Simulation summary

1. Sr2RuH6 [Fm-3m], +1% biaxial strain in the (001) plane: DD-r²SCANH calculated band gap 4.65 eV
2. tetragonal PtRu [P4/mmm], in the FePt lattice: HSE06 calculated band gap 0.00 eV
3. hexagonal SnCrO2 [P6_3/mmc], (11-20)-plane biaxial strain: +0.75%: HSE06 calculated band gap 0.00 eV
4. Be3Zn5S5Se3 [P3m1]: LDA calculated band gap 1.69 eV
5. trigonal Mg2SrN2 [P-3m1], uniaxial strain ε = -1.5% along [1-100]: GLLB-SC calculated band gap 3.87 eV
6. Ta3Se2 [I4/mmm]: HISS calculated band gap 0.00 eV
7. monoclinic In2GaAlP3Bi [Cm]: PBE0 calculated band gap 1.08 eV
8. orthorhombic NiLaO3 [Imma]: HSE12s calculated band gap 0.00 eV [experiment: NiLaO3 (phase not stated): band gap 0 eV (metallic, no gap)]
9. tetragonal WSe4 [P4/mcc]: LDA calculated band gap 0.00 eV
10. tetragonal Ga2MoVZr2 [P-4m2]: HSE06 calculated band gap 0.00 eV
11. bcc rubidium: HSE06 calculated band gap 0.00 eV [experiment: band gap 0 eV (a metal, no gap)]
12. monoclinic Zn2SrBa3As2Sb2 [Pm]: HLE17 calculated band gap 1.02 eV
13. trigonal CrAu2O2 [P-3m1]: WC calculated band gap 0.00 eV
14. rhombohedral PbCu2Cl6 [R3]: mTASK calculated band gap 0.00 eV
15. tetragonal Cs2SeCl4Br2 [I4/mmm]: HSE06 calculated band gap 3.07 eV
16. tetragonal Hg2CdMgTe4 [P-42m]: HSE06 calculated band gap 1.08 eV
17. rock-salt InN [Fm-3m], +3% uniaxial strain along [110]: HSE06 calculated band gap 0.83 eV [experiment: unstrained InN (phase not stated): band gap 0.7 eV (approximate, revised value)]
18. tetragonal Ni3Nb2Mg [P4/mmm], (001)-plane biaxial strain: -0.8%: HSE06 calculated band gap 0.00 eV
19. Hg2Cd3S4Se [R3m]: HISS calculated band gap 1.14 eV
20. tetragonal SnAlAgTe4 [I-4]: HSE12s calculated band gap 1.31 eV
21. rhombohedral AlB4N5 [R3m]: r²SCANh calculated band gap 4.22 eV
22. Cu3ZnAl2 [P4/mmm]: r²SCAN+rVV10 calculated band gap 0.00 eV
23. BeHgS2 [P-4m2], -2.25% uniaxial strain along [001], other dimensions held: HSE06 calculated band gap 2.09 eV
24. orthorhombic TiSSe [Pmn2_1]: LDA calculated band gap 0.00 eV
25. orthorhombic InCuSSe [I2_12_12_1], -2.25% uniaxial deformation along [001], cell otherwise fixed: r²SCAN+SOC calculated band gap 0.23 eV [experiment: unstrained InCuSSe (alloy, I-42d): band gap 1.2 eV]
26. monoclinic CdCu2GeSTe3 [Cm]: rSCAN calculated band gap 0.20 eV
27. tetragonal AlRu3Ti2 [P4/mmm], (001)-plane biaxial strain: +3.6%, cell clamped out of plane: LDA calculated band gap 0.00 eV
28. tetragonal NbTiSr2O6 [I4/m], uniaxial strain ε = +2% along [110]: HSEsol calculated band gap 0.00 eV
29. rhombohedral ZnLuPO [R-3m], uniaxial strain ε = -2.4% along [1-100]: HSE06 calculated band gap 1.59 eV
30. rhombohedral TaCu3SSe3 [R3m]: DD-PBE0 calculated band gap 2.61 eV
31. orthorhombic Bi2CaBaO4I2 [Amm2], (001)-plane biaxial strain: +3%, cell clamped out of plane: HSE06 calculated band gap 3.66 eV
32. monoclinic Al4InSb2P3 [Cm]: DSH calculated band gap 1.66 eV